Simulation summary

Q: What does DFT (LDA) give for WZ aluminium arsenide (+3% (0001) biaxial strain) (remark: doubtful)?
A: The mean electronic dielectric constant ε∞ is 9.772.
As measured, unstrained AlAs (F-43m) has an electronic permittivity of 8.16.